formula & space group & system & measured & functional & remark & result \\
\hline
MnFe3 & P-6m2 & - & - & SevenNet-l3i5 (machine-learned potential) & - & volume 11.0 Å³ per atom \\
Ge5SiN8 & Pm & - & - & GGA-PBE & - & me* 0.28 m0 \\
TiF2Cl2 & Cmmm & -1% biaxial strain in the (010) plane & - & rev-vdW-DF2 & - & strain-induced change in total energy 2.896 meV/atom; mean in-plane stress (negative in compression) -1.731 GPa \\
ReWV2 & Fm-3m & - & - & GGA-PBEsol & - & volume 13.8 Å³ per atom \\
W6Ta & I4/mmm & -1.5% biaxial strain in the (001) plane & - & GGA-PBE & doubtful & D(E) averaged from about 0.2 eV below to about 0.2 eV above EF 0.348 states/eV per atom \\
rutile magnesium fluoride & - & -3.6% biaxial strain in the (001) plane, other dimensions held & - & r2SCAN+D3(BJ) & - & strain-induced change in total energy 23.53 meV/atom; mean in-plane stress (negative in compression) -10.63 GPa \\
Pt3SnSSe7 & P3m1 & +1.6% biaxial strain in the (0001) plane & - & PBE+D3(BJ) & - & cell length a 3.831 Å; unit-cell parameter c 19.83 Å; ρ 8.491 g/cm^3; mean nearest-neighbour (NN) spacing 2.571 Å; minimum distance from Se to its nearest neighbors 2.536 Å; longest Se–neighbour distance in the first coordination sphere 2.727 Å \\
W2P & I41/amd & - & - & GGA-PBE & - & ρ 13.92 g/cm^3; mean nearest-neighbour (NN) spacing 2.447 Å; cell length a 4.812 Å; unit-cell parameter c 8.215 Å; mean distance between the tungsten site and the 5 closest atoms 2.547 Å \\
Sc2YN3 & P-3m1 & - & - & GGA-PBEsol & without LO-TO splitting & ω_max(Γ) 613 cm⁻¹ \\
ReWS3Te & P3m1 & - & - & SCAN & - & magnetic moment per atom 0.09 μ_B/atom \\
Sc2Si3N4O3 & P-421m & - & - & MACE-MPA-0 (machine-learned potential) & - & softest optical mode frequency at q = 0 (negative if unstable) -121.6 cm⁻¹ \\
ZrSi2O6 & C222 & at 2 GPa & - & GGA-PBEsol & doubtful & directional harmonic mean hole mass ⟨1/mh*⟩⁻¹ 1.874 m0 \\
Cs4BiTaF12 & P-3m1 & - & - & mBJ & - & computed smallest direct gap 3.961 eV \\
CdZnO2 & P3m1 & +1.2% biaxial strain in the (0001) plane & - & PET-OMAD-S (machine-learned potential) & - & strain-induced change in total energy 1.938 meV/atom; mean in-plane stress (negative in compression) 1.796 GPa \\
Co4GeSi3 & P21 & +1.5% uniaxial strain along [001], other dimensions held & - & DFT-LDA & doubtful & D(E) averaged from about 0.4 eV below to about 0.4 eV above EF 0.384 states/eV per atom \\
Al3NPAs & P3m1 & -1.5% uniaxial strain along [0001] & - & GGA-PBE & - & average lateral strain 0.434 % \\
Sb2SSeTe & R3m & -1.5% biaxial strain in the (0001) plane & - & PBE+D3(BJ) & - & ε⊥ (normal to the (0001) plane) 1.614 % \\
Ru3Sr2BaO9 & Cmmm & - & - & GGA-PBE & - & cell length a 5.638 Å; lattice parameter b 16.91 Å; unit-cell parameter c 4.003 Å; ρ 6.613 g/cm^3; mean nearest-neighbour (NN) spacing 2.146 Å; minimum distance from Sr to its nearest neighbors 2.726 Å \\
MoNbTa2C4 & C2/m & - & - & MACE-MPA-0 (machine-learned potential) & - & bulk modulus 355 GPa \\
2H delafossite copper gallium oxide & - & +1% biaxial strain in the (0001) plane & - & r2SCAN+D3(BJ) & - & strain-induced change in total energy 2.068 meV/atom; mean in-plane stress (negative in compression) 3.026 GPa \\
Cu & Fm-3m & - & bulk modulus 137.8 GPa & DFT-LDA & - & bulk modulus 206 GPa \\
ZrSe2 & Fm-3m & - & - & DFT-LDA & - & average band velocity magnitude at EF 3.332 10⁵ m/s \\
NiRu2 & Fm-3m & on the lattice of Fe2Ni & - & r²SCAN & - & D(E) averaged from about 0.2 eV below to about 0.2 eV above EF 1.457 states/eV per atom; average band velocity magnitude at EF 3.918 10⁵ m/s; highest spin moment of any atom 0.000 Bohr magnetons \\
Zn8S7Te & P3m1 & +2.4% uniaxial strain along [11-20], other dimensions held & - & GGA-PBEsol & doubtful: the gap is so narrow that the bands may be crossed or inverted & computed bandgap energy 0.03 eV \\
AgCl (silver chloride) & P6_3mc & - & AgCl (Fm-3m): volume 21.33 Å³/atom (diffraction) & GFN1-xTB (tight binding) & - & volume 27.7 Å³ per atom \\
Cr3HfBa4O12 & Cmmm & - & - & r²SCAN & - & magnetic moment per atom 0.30 μ_B/atom \\
CuAu-type copper indium diselenide & - & at 2 GPa & - & PET-MAD-S 1.6 (machine-learned potential) & - & softest optical mode frequency at q = 0 (negative if unstable) 48.45 cm⁻¹ \\
TeP2 & P6_3/mmc & - & - & SCAN & - & D(E) averaged from about 0.2 eV below to about 0.2 eV above EF 0.526 states/eV per atom \\
Ta2HfGe6 & C222 & - & - & r²SCAN & - & longest Hf–neighbour distance in the first coordination sphere 2.937 Å \\
Lu2La2N3F3 & Pm & +2% biaxial strain in the (001) plane & - & r²SCAN & - & strain-induced change in total energy 5.883 meV/atom; mean in-plane stress (negative in compression) 3.181 GPa \\
LiAlCo4Se8 & F-43m & - & - & r²SCAN & - & me* 0.34 m0 \\
GeSi4C5 & P3m1 & - & - & PBE+D2 & doubtful: it includes the strain energy of another functional's geometry & ΔHf -0.15 eV per atom \\